Computed values

With Boltzmann equation in PET-MAD, on a structure that the potential relaxed and DFT didn't, we obtain for PbLaY3Si3O13 [No. 173] (temperature: 300) a share of the lattice thermal conductivity that is tunnelling between modes at 300 K by the Boltzmann equation in a learned potential of 31.87 %, a share of the heat-carrying phonons' scattering that is by four-phonon collisions at 300 K by the Boltzmann equation in a learned potential of 6.4 %, a free path beyond which half of the heat is carried at 300 K by the Boltzmann equation in a learned potential of 14.5 nm, a lattice thermal conductivity along a at 300 K by the Boltzmann equation in a learned potential of 1.42 W/(m K), a lattice thermal conductivity along b at 300 K by the Boltzmann equation in a learned potential of 1.42 W/(m K) and a lattice thermal conductivity along c at 300 K by the Boltzmann equation in a learned potential of 2.44 W/(m K). With HSEsol, we obtain for Sc2O2Se [No. 139] a calculated band gap of 1.88 eV. Calculations on Ta3VB8 [No. 69] with r2SCAN yield a formation energy of -0.70 eV/atom. With Boltzmann equation in PET-MAD, on a structure that the potential relaxed and DFT didn't, we obtain for Bi4CuRh4SnIr3Te3Se8 [No. 146] (temperature: 300) a share of the lattice thermal conductivity that is tunnelling between modes at 300 K by the Boltzmann equation in a learned potential of 7.42 %, a share of the heat-carrying phonons' scattering that is by four-phonon collisions at 300 K by the Boltzmann equation in a learned potential of 10.7 %, a free path beyond which half of the heat is carried at 300 K by the Boltzmann equation in a learned potential of 64.9 nm, a lattice thermal conductivity along a at 300 K by the Boltzmann equation in a learned potential of 2.12 W/(m K), a lattice thermal conductivity along b at 300 K by the Boltzmann equation in a learned potential of 2.12 W/(m K) and a lattice thermal conductivity along c at 300 K by the Boltzmann equation in a learned potential of 2.72 W/(m K). With r2SCAN, we obtain for KNaLiP7 [No. 2] a volume of 24.4 Å³/atom. With r2SCAN, we obtain for SrGa2TiN4 [No. 152] a bulk modulus of 152 GPa. Calculations on Ga3Rh5O12 [No. 1] with r2SCAN yield a net magnetic moment of 0.00 μB/atom. Experiment gives Lu2O3 (bixbyite, Ia-3) a thermal conductivity of 12.5 W/(m K) (298 K). With r2SCAN, we obtain for Lu2O3 [No. 167] (temperature: 300) a lattice thermal conductivity in its best direction at 300 K by the Boltzmann equation in r2SCAN of 15.86 W/(m K), a mean lattice thermal conductivity with one isotope of each element at 300 K by the Boltzmann equation in r2SCAN of 15.67 W/(m K), a share of the heat-carrying phonons' scattering that is by four-phonon collisions at 300 K by the Boltzmann equation in r2SCAN of 3.8 %, a free path beyond which half of the heat is carried at 300 K by the Boltzmann equation in r2SCAN of 162.6 nm, a lattice thermal conductivity along a at 300 K by the Boltzmann equation in r2SCAN of 15.86 W/(m K) and a lattice thermal conductivity along b at 300 K by the Boltzmann equation in r2SCAN of 15.86 W/(m K). With PBEsol, we obtain for Ta6Nb2O13F11 [C2/m] a density of 5.69 g/cm³, an energy above competing phases of 20 meV/atom and a states at Fermi level of 0.27 per eV per atom. Calculations on PdGaO2 [No. 194] with r2SCAN yield a resistivity at 300 K of a square wire 8 nm wide in r2SCAN of 12.9 μΩ cm. Measurements on NaBiW2O8 (alloy, I41/a) find a band gap of 3.47 eV (optical absorption). With HSE06, we obtain for NaBiW2O8 [No. 2] a calculated band gap of 4.58 eV. Calculations on AlTi3Mo2N3 [P4/mmm] with r2SCAN yield a formation energy of -1.20 eV/atom. Calculations on a (10-2) slab of KSbP2S6 [No. 4] with r2SCAN yield a surface energy of 0.15 J/m2. With r2SCAN, we obtain for RbBa3O2 [No. 11] a density of 2.73 g/cm³, an energy above competing phases of 39 meV/atom, a cohesive energy of 3.90 eV/atom and a states at Fermi level of 0.35 per eV per atom. Calculations on MgTi2N3 [No. 71] with PBEsol yield a density of 4.76 g/cm³, an energy above competing phases of 5 meV/atom and a states at Fermi level of 0.26 per eV per atom. Calculations on AlN [No. 58] (wavelength: 170, thickness: 2000, diameter: 80, bias: 5, gap: HSE06, bands: semilocal) with HSE06, without spin-orbit coupling yield a calculated band gap in the photodiode of 5.43 eV.